At the AM05 level, NaInRe2O8 (I-4) (remark: doubtful) shows an electron effective mass of 2.30 m_e. At the PET-MAD-S 1.6 (machine-learned potential) level, SnZrPb$_{2}$O$_{6}$ (P4/mmm) shows a volume of 14.0 Å³/atom. At the LDA level, a sheet of WTe$_{2}$ shows an electron affinity of 3.71 eV. According to SevenNet-0+D3(BJ) (machine-learned potential), Cd$_{3}$ZnBe$_{2}$Te$_{6}$ (P1) has a volume of 28.6 Å³/atom. At the PBE level, Ni$_{12}$CaB$_{6}$ (R$\bar{3}$m) shows a formation energy of -0.35 eV/atom. At the PBEsol level, TiZrPb$_{2}$O$_{6}$ (I4mm) (uniaxial strain ε = +2.4% along [001]) shows a lowest optical phonon at the zone centre (negative if imaginary) of 14.57 cm⁻¹, a mean electronic relative permittivity of 6.699, a long-wavelength refractive index (mean over directions) of 2.588 and a birefringence (extraordinary less ordinary index) of -0.075. In the lab, PbZr0.5Ti0.5O3 (alloy, P4mm) shows a refractive index of 2.54 (film, ellipsometry at 633 nm). In the lab, PbZr0.5Ti0.5O3 (perovskite, P4mm) shows an electronic permittivity of 5.64 (film, spectroscopic ellipsometry). According to SevenNet-l3i5 (machine-learned potential), SnCdSb$_{2}$ (R3m) has a lowest optical phonon at the zone centre (negative if imaginary) of 22.87 cm⁻¹. At the r2SCAN level, Ir2Ni6GeSi7 (Pm) (+0.5% biaxial strain in the (001) plane) shows a volume of 12.8 Å³/atom. According to WC, VMoSe$_{4}$ (P$\bar{6}$m2) has a largest spin moment on one atom of 1.009 μB. According to SevenNet-0 (machine-learned potential), Al$_{3}$InAs$_{3}$Sb (Ima2) has a lowest optical phonon at the zone centre (negative if imaginary) of 51.45 cm⁻¹. According to SevenNet-0 (machine-learned potential), Ag3FBr2 (P-3m1) (remark: without LO-TO splitting) has a highest zone-center phonon of 172 cm-1. According to LDA, Fe4Pt5Ni7 (P-4m2) has a density of states within about 0.4 eV of the Fermi level of 0.956 states/eV per atom, a spin polarisation near the Fermi level of -49.06 % and a largest spin moment on one atom of 2.923 μB. At the LDA level, c-BAs (under +1.12% shear between [110] and [001]) (remark: doubtful) shows an electron effective mass of 0.29 m_e. According to r2SCAN, Sn$_{6}$CuPd$_{5}$ (P$\bar{3}$m1) has a computed band gap of 0.00 eV. According to r2SCAN, ordered Sn$_{0.5}$Si$_{0.5}$O$_{2}$ (Cmmm) has a shear modulus (Hill average) of 141.4 GPa, a Young's modulus (Hill average) of 359.2 GPa, a Poisson's ratio (Hill average) of 0.270, a longitudinal speed of sound in a polycrystal of 8.721 km/s and a transverse speed of sound in a polycrystal of 4.894 km/s. According to HSE03, Th$_{2}$SbO$_{2}$I (P4mm) (at the lattice parameters of Th$_{2}$AsO$_{2}$I) has a computed band gap of 0.00 eV. According to PBEsol, AlGaSc$_{2}$S$_{6}$ (R3) has a hole mass (harmonic mean over directions) of 0.393 m_e. At the r2SCAN level, AlGa$_{3}$B$_{2}$N$_{6}$ (Cm) shows an electron effective mass of 0.37 m_e. At the LAK level, ZrTi2Hf2N5 (R3m) (remark: doubtful: it includes the strain energy of another functional's geometry) shows a formation energy of -1.78 eV/atom. According to PBEsol, GeSiCSn (Pmm2) has a lattice constant a of 3.143 Å, a lattice constant b of 4.039 Å, a lattice constant c of 5.641 Å, a density of 5.366 g/cm³, a mean distance to the nearest neighbour of 2.104 Å and a shortest distance from Sn to its first shell of neighbours of 2.258 Å. At the PBEsol level, fluorite-type CoSi$_{2}$ (-1% equibiaxial strain in (001)) shows a density of 5.099 g/cm³, a mean distance to the nearest neighbour of 2.301 Å, a shortest distance from Co to its first shell of neighbours of 2.301 Å, a longest distance from Co to its first shell of neighbours of 2.301 Å and a strain normal to the (001) plane of 1.249 %. In the lab, unstrained CoSi2 (Fm-3m) shows a density of 4.9 g/cm³ (300 K). According to LDA, ReSeTe (P$\bar{3}$m1) (remark: doubtful: it includes the strain energy of another functional's geometry) has a formation energy of 0.05 eV/atom. At the rev-vdW-DF2 level, Ge$_{4}$Si$_{3}$C$_{3}$ (R3m) (at a pressure of 3 GPa) shows a density of states within about 0.2 eV of the Fermi level of 0.246 states/eV per atom. According to rigid-ion Morse (force field), Zn$_{5}$MgO$_{6}$ (P3m1) (-3% equibiaxial strain in (10$\bar{1}$0)) has a volume of 11.4 Å³/atom.